crystal & space group & system & method & remark & result & measured \\
\hline
(201) AgSc$_2$Si$_2$ surface & P4/mbm & - & r²SCAN & - & work function 4.1 eV & - \\
Ni15InSi8O32 & Cm & - & r2SCAN+U & the magnetic order is undecided & largest atomic moment 1.71 μB; magnetisation 0.00 T & - \\
BeO & F-43m & - & r²SCAN & - & volume 7 Å³ per atom & BeO (P63mc): volume 6.90 Å³/atom (diffraction) \\
(131) Ti$_6$C$_5$ surface & C2/m & - & RPBE & - & adsorption energy of H by RPBE -0.992 eV & - \\
IrBa$_3$O$_5$ & Immm & - & r²SCAN & - & bulk modulus 108 GPa & - \\
Zr$_2$HfSe$_6$ & P$\bar{3}$m1 & - & r2SCAN+rVV10 & - & volume 26 Å³ per atom & - \\
Zn2InSb5 & Cm & (20-1) surface & RPBE & - & surface energy 0.1 J/m² & - \\
(001) Cd$_8$Hg$_3$CuTe$_{12}$ surface & P1 & - & r2SCAN+rVV10 & - & surface energy 0.4 J/m² & - \\
Mo$_{15}$LaCa$_{16}$O$_{48}$ & P1 & - & r2SCAN+U & - & formation energy -2.7 eV per atom & - \\
Cd$_4$CaSr & Imm2 & - & r²SCAN & - & magnetic moment 0.0 μB per atom & - \\
Ti$_{11}$Li$_4$O$_{24}$ & P1 & - & r²SCAN & - & shear modulus 66 GPa; Young's modulus 171 GPa & - \\
Dy$_2$Ba$_3$O$_6$ & I4/mmm & - & the study of doping limits (r2SCAN, against HSE06's band edges) & - & n-type doping limit below the conduction-band bottom 0.45 eV; p-type doping limit above the valence-band top 0.73 eV & - \\
GaCsP & C2/m & - & HSEsol & - & calculated least direct gap 1.30 eV; calculated band gap with spin-orbit coupling 0.92 eV; density 4.56 g/cm³ & - \\
(110) AlZr$_4$N$_2$ surface & Cmcm & - & GGA-PBEsol & - & surface energy 2.0 J/m² & - \\
Mg$_2$Si$_5$N$_8$ & Cc & - & HSE & - & volume 11 Å³ per atom & - \\
Sc4SbS2 & Cmcm & - & r2SCAN+rVV10 & - & shear modulus 49 GPa; Young's modulus 125 GPa & - \\
In$_2$Cu$_2$TeS$_3$ & C2 & - & HSE & - & calculated band gap 1.0 eV & - \\
Ca3Ga3TaSi2O14 & P321 & - & HSE & - & calculated least direct gap 5.96 eV & - \\
Ag$_2$GeTe$_2$S & Cmc2$_1$ & - & r2SCAN+rVV10 & - & volume 27 Å³ per atom & - \\
monoclinic Co4Al13 & C2/m & (001) surface, no spin & r²SCAN & - & surface energy 1.4 J/m² & - \\
Ir$_2$CuO$_6$ & P321 & - & r²SCAN & - & shear modulus 107 GPa; Young's modulus 280 GPa & - \\
(105) Zn$_3$Sr$_2$As$_2$O$_2$ surface & I4/mmm & - & HSE06, as a correction to r2SCAN+rVV10 & - & ionisation energy by HSE06 at the most stable face 4.09 eV; electron affinity by HSE06 2.60 eV & - \\
Cs$_2$SiSe$_4$ & C2/m & - & r²SCAN & - & volume 37 Å³ per atom & volume 35.12 Å³/atom (298 K, diffraction) \\
(10$\bar{1}$7) Th$_2$C surface & R$\bar{3}$m & - & r2SCAN+rVV10 & - & surface energy 1.2 J/m² & - \\
(010) GaV$_3$C surface & Cmcm & - & r²SCAN & - & work function 4.6 eV & - \\
SiSeS & P21/c & Bi on Se's site & r2SCAN+rVV10, against HSE06's band edges & - & defect's donor level, below the conduction-band bottom 2.26 eV; defect's acceptor level, above the valence-band top 2.63 eV; defect's deepest level, from the nearer band edge 1.43 eV & - \\
K2Pd3P2 & P21/c & - & r²SCAN & - & formation energy -0.5 eV per atom & - \\
Mg$_2$GeO$_4$ & Pnma & - & r²SCAN & - & density 4.04 g/cm³; energy above competing phases 18 meV/atom; cohesive energy 5.22 eV/atom & density 4.029 g/cm³ (olivine, single crystal, 298 K) \\
GdHO & F$\bar{4}$3m & - & an estimate of Ce³⁺'s light (PBEsol ΔSCF and a learned potential's force constants) & - & estimated Stokes shift of Ce³⁺ 0.24 eV; estimated width of each of Ce³⁺'s two emission bands at 300 K 265 meV & - \\
Pr3InO (praseodymium indium oxide) & Pm-3m, no. 221 & (1 1 0) surface plane & r²SCAN & - & work function 2.8 eV & - \\
FeLa$_{16}$O$_{16}$Se$_3$S$_8$ & Cm & - & r²SCAN & - & formation energy -3.1 eV per atom & - \\
SnSb$_2$Te$_4$ & R$\bar{3}$m & - & G₀W₀@r2SCAN (with r2SCAN's spin-orbit coupling added) & - & calculated least direct gap by G0W0 with spin-orbit coupling 0.17 eV; calculated excess of the least direct gap over the band gap by G0W0 with spin-orbit coupling 0.00 eV & - \\